Within PBEsol, Co2NiCu4 intermetallic [#1] is found to have a density of states within about 0.2 eV of the Fermi level of 0.905 states/eV per atom, a spin polarisation near the Fermi level of -62.05 % and a largest spin moment on one atom of 1.548 μB. Within r2SCAN, Co2Pt2NiAl intermetallic [#12] (remark: doubtful: the cells may be in different spin or electronic states, so their differences needn't come from the stated change) is found to have a net moment of 0.73 μB per atom. Pb4GeSTe4 [#107] was studied in HSE06 (remark: doubtful: it includes the strain energy of another functional's geometry), where its energy of formation equals -0.34 eV per atom. Within r2SCAN, Au3NO3Se [R3c] is found to have a shear modulus (Hill average) of 14.91 GPa, a Young's modulus (Hill average) of 41.27 GPa, an elastic constant C11 of 87.56 GPa, an elastic constant C12 of 47.72 GPa and an elastic constant C13 of 45.24 GPa. 3R graphite (C) (uniaxially strained by +2.4% along [1-100]) was studied in GFN1-xTB (tight binding), where its volume equals 8.7 Å³ per atom. Experiment gives unstrained C (R-3m) a volume of 8.74 Å³/atom (diffraction). Within PBEsol+SOC, Fe4Co4PtNi intermetallic [#38] is found to have a net moment of 1.72 μB per atom. Within SevenNet-l3i5 (machine-learned potential), Ga3As2Se [P-3m1] is found to have a shear modulus (Hill average) of 19.83 GPa, a Young's modulus (Hill average) of 53.70 GPa, an elastic constant C11 of 84.07 GPa, an elastic constant C12 of 49.12 GPa, an elastic constant C13 of 48.91 GPa and an elastic constant C33 of 90.95 GPa. the lanthanum ruthenium nitride LaRuN2 [#152] was studied in MACE-MPA-0 (machine-learned potential), where its bulk modulus equals 93 GPa. TaNb11 intermetallic [#71] (+1% isotropic strain within the (010) plane) was studied in r2SCAN, where its volume equals 18.1 Å³ per atom. C10H6O2 [#2] was studied in rVV10 (remark: doubtful), where its hole mass (harmonic mean over directions) equals 1.590 m_e. α-B2O3 [P3121] (started as P3121) was studied in LDA, where its calculated band gap equals 6.25 eV. When it is measured, the band gap is 9.0 eV (α, hexagonal). Within rVV10, C8H12N4 [#2] (uniaxially strained by -2.4% along [001]) is found to have an energy relative to the unstrained cell of 0.152 meV/atom and a uniaxial stress, positive in tension of -0.227 GPa. In5N2Sb3 [#44] (external pressure of 3 GPa) was studied in r2SCAN, where its calculated band gap equals 0.00 eV. Within r2SCAN, V4IrNi3 intermetallic [#166] (external pressure of 6 GPa) is found to have a density of states within about 0.2 eV of the Fermi level of 0.814 states/eV per atom, a spin polarisation near the Fermi level of -24.17 % and a largest spin moment on one atom of 1.298 μB. Nb3Ru4Pt [I4/mmm] was studied in PBEsol+DMFT, where its largest lasting moment of a d shell in the paramagnet equals 0.104 μB, its largest instantaneous moment of a d shell equals 1.718 μB and its mass enhancement of the quasiparticles equals 1.125. Within rev-vdW-DF2, the sodium gallium selenide NaGaSe2 [#72] (lattice fixed to that of AgGaSe2) is found to have a calculated smallest direct gap of 1.928 eV. Within r2SCAN+rVV10, PbSnSSe [#25] (remark: doubtful) is found to have a hole mass (harmonic mean over directions) of 0.201 m_e. V2Se [P4/nmm] (+2.4% uniaxial strain along [001]) was studied in r2SCAN+D3(BJ), where its lattice constant a equals 3.126 Å, its lattice constant c equals 9.715 Å, its density equals 6.328 g/cm³, its mean distance to the nearest neighbour equals 2.539 Å, its shortest distance from Se to its first shell of neighbours equals 2.507 Å and its longest distance from Se to its first shell of neighbours equals 2.634 Å. the bismuth telluride Bi2Te3 [#164] (-2% isotropic strain within the (0001) plane) was studied in r2SCAN+D3(BJ), where its volume equals 34.8 Å³ per atom. Measurements on unstrained Bi2Te3 (R-3m) find a volume of 33.87 Å³/atom (diffraction). the tantalum palladium silicide TaPd5Si [#123] was studied in HSE06, where its density of states within about 0.2 eV of the Fermi level equals 0.530 states/eV per atom. Mg6Pd2AlGa [Pmm2] (-1% uniaxial strain along [010]) was studied in HSE12s, where its calculated band gap equals 0.00 eV. Within r2SCAN, 2H-LiTaS2 [#194] (-1.5% [1-100] uniaxial strain, lateral dimensions fixed) is found to have a hole mass (harmonic mean over directions) of 0.569 m_e, an energy relative to the unstrained cell of 2.595 meV/atom and a uniaxial stress, positive in tension of -3.510 GPa. Within rev-vdW-DF2, the indium tin oxide In2Sn2O5 [#164] is found to have an energy of formation of -1.29 eV per atom. Within PBEsol, Ag2Zn2AlGaSe6 [#1] (uniaxially strained by -1.5% along [010]) is found to have an energy relative to the unstrained cell of 1.027 meV/atom and a uniaxial stress, positive in tension of -0.922 GPa.